DFT results

triclinic BeHgZn2Te2Se2 in P1 by MACE-MPA-0 (machine-learned potential) -> heat of formation -0.46 eV atom⁻¹
TiVN2 in C2/m by LAK -> calculated Eg 0.00 eV
CmO2 in Fm-3m, -1.5% biaxial strain in the (111) plane by EV93 (remark: doubtful) -> N(E) within ~0.2 eV of EF 0.654 states/eV per atom, ⟨vF⟩ 1.944 10⁵ m/s, spin polarization P close to the Fermi level 100 %
Mn4WIn3 in P4/mmm by MACE-MPA-0 (machine-learned potential) -> volume 16.6 Å³ per atom
trigonal Lu2O in P-3m1 by r2SCAN+rVV10 -> N(E) within ~0.2 eV of EF 0.920 states/eV per atom, ⟨vF⟩ 3.293 10⁵ m/s
Y2MnFe3Ge4 in C222 by r²SCAN (remark: doubtful: it includes the strain energy of another functional's geometry) -> heat of formation -0.44 eV atom⁻¹
gamma-Ba4Ta2O9 in P63/m, +1.2% uniaxial strain along [1-100] by r²SCAN -> average lateral strain -0.444 %
rhombohedral HgCd3Zn4Te8 in R3m, +2.4% shear strain between [0001] and [1-100] by r²SCAN -> directional harmonic mean hole mass ⟨1/mh*⟩⁻¹ 0.205 m0, E_strained − E_unstrained 0.960 meV/atom, shearing stress (τ) 0.399 GPa
monoclinic nitrogen in P21, at 1 GPa by PET-MAD-S 1.6+D3(BJ) (machine-learned potential) (remark: doubtful) -> volume 18.0 Å³ per atom
orthorhombic AuCoCl3 in Cmc21 by HSE06+D3(BJ) -> highest spin moment of any atom 2.630 Bohr magnetons
tetragonal Ta4N5 in I4/m by CHGNet 0.3.0 (machine-learned potential) -> volume 11.4 Å³ per atom
tetragonal Au2InAsSe4 in I-4, on the lattice of Au2GaAsSe4 by r²SCAN -> me* 0.25 m0
Sc6O6SeS2 in P-31m by r²SCAN -> density 4.057 g/cc, average nearest-neighbour interatomic distance 2.231 Å, lattice parameter a 6.162 Å, c 6.334 Å, average nearest-neighbor distance at the 4-coordinate Sc site 2.127 Å
orthorhombic ordered Hf0.125Zr0.875 in Immm by OFR2 -> calculated Eg 0.00 eV
LaIr2Zn2 in I4/mmm by vdW-DF2 (remark: without LO-TO splitting) -> highest-frequency Γ mode without LO–TO splitting 174 cm^-1
trigonal WPt2SSe5 in P3m1 by r2SCAN-L -> N(E) within ~0.2 eV of EF 0.153 states/eV per atom
rhombohedral CaNiCl6 in R-3 by PET-OMAD-S (machine-learned potential) (remark: without LO-TO splitting) -> highest-frequency Γ mode without LO–TO splitting 343 cm^-1
orthorhombic In7P3As3Sb in Imm2, +1.12% shear strain between [100] and [001] by MACE-MPA-0 (machine-learned potential) -> E_strained − E_unstrained 0.355 meV/atom, shearing stress (τ) 0.349 GPa
hexagonal Ni7Au2 in P-62m by PBEsol (remark: without LO-TO splitting) -> highest-frequency Γ mode without LO–TO splitting 289 cm^-1
hexagonal TlIrS2 in P63/mmc by SCAN -> N(E) within ~0.2 eV of EF 0.180 states/eV per atom
monoclinic Sr3Pb5O8 in Cm by mBEEF (remark: doubtful: it includes the strain energy of another functional's geometry) -> heat of formation -1.83 eV atom⁻¹
Ta5Cr4Mo in P4/mmm by r2SCAN+rVV10 -> N(E) within ~0.2 eV of EF 0.933 states/eV per atom
alpha-Sr2CrO4 in I4/mmm, spins 120° spiral by r²SCAN -> calculated Eg 0.00 eV; vs measured: Sr2CrO4 (I4/mmm): band gap 0.3 eV (film, in-plane optical conductivity)
hexagonal CoNi5 in P-62m, -1% biaxial strain in the (0001) plane by PBEsol+DMFT -> calculated Eg 0.00 eV